Within r²SCAN, NpOSe (P4/nmm) (+2.4% uniaxial strain along [100]) (remark: doubtful) is found to have a calculated bandgap energy of 0.00 eV.
Within vdW-DF3-opt2, CsLiHgF6 (cesium lithium mercury fluoride) (P312) is found to have a calculated bandgap energy of 0.00 eV.
Within LDA, Hf2RhCu3Al2 intermetallic (P3m1) is found to have a calculated bandgap energy of 0.00 eV.
VPd3 (P63/mmc) (+1.5% biaxial strain in the (0001) plane, other dimensions held) was studied in r²SCAN, where its calculated bandgap energy equals 0.00 eV.
Sr2ScTaO6 (strontium scandium tantalum oxide) (P4/mmm) (using the Ba2ScTaO6 cell parameters) was studied in HSE03, where its calculated bandgap energy equals 2.42 eV.
Fe3Pd intermetallic (Cmmm) was studied in SCAN, where its calculated bandgap energy equals 0.00 eV.
C6H16O14 (P-1) (at 0.5 GPa) was studied in evGW0@r²SCAN, where its calculated bandgap energy equals 8.24 eV.
Cs3PSeS2 (Cc) was studied in PBEsol, where its calculated bandgap energy equals 2.16 eV.
Mo4Al intermetallic (I4/m) was studied in rSCAN, where its calculated bandgap energy equals 0.00 eV.
Within mTASK, V2Ag3LiK2O8 (P-4) is found to have a calculated bandgap energy of 2.45 eV.
Ba3Ga2O6 (I4/mmm) (at 5 GPa) was studied in HSE06, where its calculated bandgap energy equals 2.58 eV.
Fe6Ga2N (iron gallium nitride) (P4/mmm) (+2.4% (001) biaxial strain) was studied in HSE06, where its calculated bandgap energy equals 0.00 eV.
Within PBEsol, Pb7S3SeTe3 (R3m) (-4.5% (10-10) biaxial strain, out-of-plane dimension fixed) is found to have a calculated bandgap energy of 0.00 eV.
Lu6UO12 (lutetium uranium oxide) (R-3) was studied in HSE06, where its calculated bandgap energy equals 3.63 eV.
Au2NiCo3Mn2N (Fmm2) (-2.25% (001) biaxial strain) was studied in LDA, where its calculated bandgap energy equals 0.00 eV.
YGa (Cmcm) was studied in rev-vdW-DF2, where its calculated bandgap energy equals 0.00 eV.
Ca2Sr2SiGe (P-4m2) (at 1.5 GPa) was studied in TM, where its calculated bandgap energy equals 0.30 eV.
Within HSEsol, TiHf2TaO8 (titanium hafnium tantalum oxide) (C222) (remark: not the ground state) is found to have a calculated bandgap energy of 1.97 eV.
Ir2Sb3N (P21) was studied in BLYP, where its calculated bandgap energy equals 0.00 eV.
Within HSEsol, ScHfAs (scandium hafnium arsenide) (P4/nmm) (using the ScHfSb cell parameters) is found to have a calculated bandgap energy of 0.00 eV.
Within HSE06, V2CrCN2 (Fmmm) (+1% (001) biaxial strain, out-of-plane dimension fixed) is found to have a calculated bandgap energy of 0.00 eV.
ZnGa3 intermetallic (P4/mmm) (uniaxial strain ∥ [110]: +1%) was studied in rMGGAC, where its calculated bandgap energy equals 0.00 eV.
Within HSEsol+SOC, Sc4CdCu2Zn intermetallic (R-3m) is found to have a calculated bandgap energy of 0.00 eV.
Ti4PtGa (I422) (+2.4% biaxial strain in the (110) plane, other dimensions held) was studied in MGGAC, where its calculated bandgap energy equals 0.00 eV.
Within PBE0, CI3F (Pnma) (at 4.5 GPa) is found to have a calculated bandgap energy of 3.33 eV.
FrAg2CuTe2 (francium silver copper telluride) (C2/m) was studied in DD-RSH-CAM, where its calculated bandgap energy equals 3.57 eV.
Within PBEsol, MnPd4CuGa2 intermetallic (P4/mmm) (at 3 GPa) is found to have a calculated bandgap energy of 0.00 eV.
monoclinic WNb12O33 was studied in HSE06, where its calculated bandgap energy equals 3.51 eV.
Au2CuSbS4 (I-42m) (on the lattice of Ag2CuSbS4) was studied in HSE06, where its calculated bandgap energy equals 0.00 eV.
Within LDA, Ni3Si (trinickel silicide) (Pm-3m) (under +3.6% shear between [110] and [001]) is found to have a calculated bandgap energy of 0.00 eV. In the lab, unstrained Ni3Si (Pm-3m) shows a band gap of 0 eV (metallic, no gap).
Ba3SiO (Pm-3m) (using the Sr3SiO cell parameters) was studied in revTPSS, where its calculated bandgap energy equals 0.00 eV. Experimentally, unstrained Ba3SiO (orthorhombic inverse perovskite, Pnma) has a band gap of 0.62 eV (ceramic, 300 K, diffuse reflectance).
Within mBJ, In4BAs3Sb2 (Cm) is found to have a calculated bandgap energy of 0.23 eV.